Cs4CdCo3F12 (space group C2) was studied in PBE+U, where its maximum local spin moment equals 2.790 Bohr magnetons.
Within LDA, zinc-blende InP (space group F-43m, #216) is found to have a shear modulus (VRH average) of 33.92 GPa, a Young's modulus (Voigt–Reuss–Hill average) of 87.75 GPa, an elastic stiffness coefficient c11 of 100.4 GPa, an elastic stiffness coefficient c12 of 56.14 GPa and an elastic stiffness coefficient c44 of 45.16 GPa. Experiment gives InP (F-43m) a shear modulus of 33 GPa, a Young's modulus of 92 GPa (zincblende, single crystal, 300 K, any direction within (111) plane, derived from measured elastic constants, ultrasound velocity), a C11 of 102.2 GPa (zinc-blende, single crystal, 298 K, average of three measurements, ultrasound velocity), a C12 of 56.1 GPa and a C44 of 45.6 GPa (zincblende, 300 K).